SCAN+rVV10 gives tetragonal InNi₂Sn (P4/mmm, no. 123) a volume per atom of 14.9 Å3/atom.
HSE gives D1a WNi₄ a volume per atom of 11.3 Å3/atom. In experiments on WNi4 (I4/m), the volume is 11.67 Å³/atom (diffraction).
HSE predicts that monoclinic AlGa₃N₃Sb (Cm, no. 8) has a volume per atom of 16.9 Å3/atom.
r2SCAN-L predicts that Ti2TaIr (P42/mmc) has a volume per atom of 16.2 Å3/atom.
PET-OMat-S (machine-learned potential) gives rhombohedral Zr₂CS (R3m, no. 160) a volume per atom of 15.5 Å3/atom. As measured, Zr2CS (P63/mmc) has a volume of 15.12 Å³/atom (diffraction).
optPBE-vdW gives tetragonal Ti₂CuGe (P4/mmm, no. 123) (+1% biaxial strain in the (001) plane) a volume per atom of 15.2 Å3/atom.
SevenNet-0 (machine-learned potential) gives WC-type ZrSe (P6̄m2, no. 187) a volume per atom of 20.5 Å3/atom.
DFT-LDA predicts that cubic GeO (P2₁3, no. 198) has a volume per atom of 13.6 Å3/atom.